Ga4Al4P3As5 (space group Cm), on the lattice of In4Al4P3As5 | GGA-PBEsol | computed Eg (direct): 0.699 eV
TaNi2Ga (space group P4/mmm) | HSE (remark: doubtful: it includes the strain energy of another functional's geometry) | ΔEf: -0.29 eV per atom
ZrRuCu2 (space group P4/mmm) | r2SCAN+SOC | ΔEf: -0.24 eV per atom
NaAlTe2 (space group P-4m2) | GGA-PBEsol (remark: without LO-TO splitting) | highest Γ-point phonon frequency: 357 cm-1
NaCl-type indium monotelluride, +2.4% biaxial strain parallel to (111) | MACE-MPA-0 (machine-learned potential) | min. optical phonon freq. at Γ (imag. as negative): 59.41 cm-1
Ba2Mg3Zn (space group R-3m) | HSE | ΔEf: -0.07 eV per atom
TiSi2-type titanium digermanide, biaxially strained by +2% in the (100) plane, cell otherwise fixed | MS-PBEl | N(E) within ~0.2 eV of EF: 0.383 states/eV per atom | energy relative to the unstrained structure: 12.23 meV/atom | ⟨σ∥⟩ (tension positive): 5.748 GPa
CdRhNiHg (space group F-43m), on the lattice of CdRhNiIn | r²SCAN | N(E) within ~0.2 eV of EF: 0.291 states/eV per atom | mean magnitude of the group velocity on the Fermi surface: 6.122 10⁵ m/s | highest spin magnetic moment among all atomic sites: 0.000 μB
Zn6Ag2B (space group Fm-3m) | PET-MAD-S 1.6 (machine-learned potential) | min. optical phonon freq. at Γ (imag. as negative): 52.28 cm-1
Rb2AcYTe4 (space group P2/m) | r2SCAN+SOC | ΔEf: -1.71 eV per atom
Ti2TaGe3 (space group Pmmm) | GGA-PBEsol | computed band-gap energy: 0.00 eV
Ag2Al2Se2TeS (space group P1) | r²SCAN (remark: doubtful) | orientationally averaged effective hole mass (harmonic average): 1.072 m₀
SrThCl6 (space group R-3) | HSE | min. optical phonon freq. at Γ (imag. as negative): 53.28 cm-1
MoVS2Se2 (space group P3m1), P = 1 GPa | PBEsol+SOC | total magnetic moment per atom: 0.12 μ_B/atom
Ca2MnNi2 (space group C2/m) | r²SCAN | bulk elastic modulus: 62 GPa
MgThBr6 (space group P-31m) | r2SCAN+D3(BJ) | orientationally averaged effective hole mass (harmonic average): 1.762 m₀ | ω_max(Γ) of the simulation cell: 298.8 cm-1
PtCo2 (space group Cmcm) | GGA-PBEsol | N(E) within ~0.2 eV of EF: 1.034 states/eV per atom | DOS spin polarization near EF: -67.33 % | highest spin magnetic moment among all atomic sites: 1.784 μB
Y3ZnCu2 (space group P4/mmm) | HSE (remark: without LO-TO splitting) | highest Γ-point phonon frequency: 160 cm-1
In2Ga5Sb4As3 (space group Cm) | HSE | me*: 0.03 m₀
Sr5CaAg4Li2 (space group C2/m) | r2SCAN+SOC (remark: doubtful: it includes the strain energy of another functional's geometry) | ΔEf: -0.15 eV per atom
LaTaO4 (space group Cmc21), -3.6% biaxial strain in the (010) plane | GGA-PBEsol (remark: without LO-TO splitting) | highest Γ-point phonon frequency: 838 cm-1; vs lab value: unstrained LaTaO4 (P21/c): highest zone-centre phonon = 832 cm⁻¹ (polycrystal, 97.5% dense, infrared reflectivity fit)
ZrGeO4 (space group I41/amd), -0.5% biaxial strain in the (001) plane | PET-MAD-S 1.6 (machine-learned potential) | V/N: 11.7 A^3/atom; vs lab value: unstrained ZrGeO4 (I41/a): volume = 10.41 Å³/atom (diffraction)
TiSnTe4 (space group P3m1) | r2SCAN+D3(BJ) | computed band-gap energy: 0.00 eV
V2Sn (space group I4/mmm), P = 9 GPa | MACE-MPA-0 (machine-learned potential) | V/N: 15.2 A^3/atom
NbTiSi2 (space group Pmn21) | PET-MAD-S 1.6 (machine-learned potential) | ΔEf: -0.75 eV per atom
Sr2RuTlO6 (space group Fm-3m) | SCAN+rVV10 (remark: not the ground state) | orientationally averaged effective hole mass (harmonic average): 1.842 m₀ | highest spin magnetic moment among all atomic sites: 2.043 μB
double perovskite MgLa2GeO6, P = 5 GPa | evGW0@r2SCAN | computed Eg (direct): 7.667 eV
Sc2CH2 (space group P-3m1), +1% biaxial strain parallel to (0001) | HSE | min. optical phonon freq. at Γ (imag. as negative): 213.6 cm-1
zinc-blende boron phosphide | LDA | V/N: 11.5 A^3/atom; vs lab value: volume = 11.68 Å³/atom (diffraction)
TlAgS (space group P4/nmm) | r2SCAN+rVV10 | a: 4.143 Å | c-axis lattice parameter: 8.077 Å | mass per unit volume: 8.247 g/cm³ | average nearest-neighbor distance: 2.829 Å | mean interatomic distance between silver and its 4 nearest neighbouring atoms: 2.673 Å
AgRhS2 (space group P3m1) | SCAN | V/N: 18.0 A^3/atom
AlB3N2As2 (space group Cmm2) | r²SCAN | mass per unit volume: 4.603 g/cm³ | average nearest-neighbor distance: 1.765 Å | a: 5.424 Å | unit-cell edge length b: 6.559 Å | c-axis lattice parameter: 4.812 Å | mean interatomic distance between nitrogen and its 4 nearest neighbouring atoms: 1.692 Å